First-principles data

| Crystal | Symmetry | Case | Theory | Remark | Calculated electronic band gap [eV] | lab value |
|---|---|---|---|---|---|---|
| ZnLa2N2 | I4/mmm | in the unit cell of MgLa2N2 | DFT (PBEsol) | - | 0.00 | - |
| Lu4Al3N7 | R3m | - | DFT (PBEsol) | doubtful: the gap is so narrow that the bands may be crossed or inverted | 0.03 | - |
| GaAl2P3 | C2221 | - | evGW0@r²SCAN | - | 2.25 | - |
| Ga2Se2Te | I41md | +4.5% biaxial strain parallel to (100), zero out-of-plane strain | hybrid DFT (HSE06) | - | 2.18 | - |
| Rb3YCl6 | R-3 | - | HISS | - | 7.15 | - |
| TiPtSe4 | P-3m1 | - | HSE06+D3(BJ) | - | 0.00 | - |
| BaSnF6 | Fm-3m | biaxial ε_∥ = -1.6%, (001) plane | DD-r²SCANH+SOC | doubtful: the k-points may have missed a band edge, or a crossing of bands | 12.64 | - |
| RbNaHgF6 | P312 | in the unit cell of CsNaHgF6 | DFT (PBEsol) | - | 0.00 | - |
| Mg4NiRh | Cmmm | -3% biaxial strain in the (010) plane | r²SCAN-L | - | 0.00 | - |
| BeCdSe2 | C2 | - | DD-RSH-CAM | - | 2.91 | - |
| Ru3CuSi2 | P4/mmm | - | r²SCAN-L | - | 0.00 | - |
| ordered YGa1.5Al1.5 | Pmmm | - | hybrid DFT (HSE06) | - | 0.00 | - |
| CsLaTe2O8 | P-3m1 | - | DFT (PBEsol) | - | 2.92 | - |
| AlRu | P4/mmm | - | hybrid DFT (HSE06) | - | 0.00 | AlRu (Pm-3m): band gap 0 eV (metallic, no gap) |
| Ta3In3Al2 | P-62m | - | r²SCAN+SOC | - | 0.00 | - |
| V6C3N2 | C2/m | in the unit cell of Ti6C3N2 | DFT (r2SCAN) | - | 0.00 | - |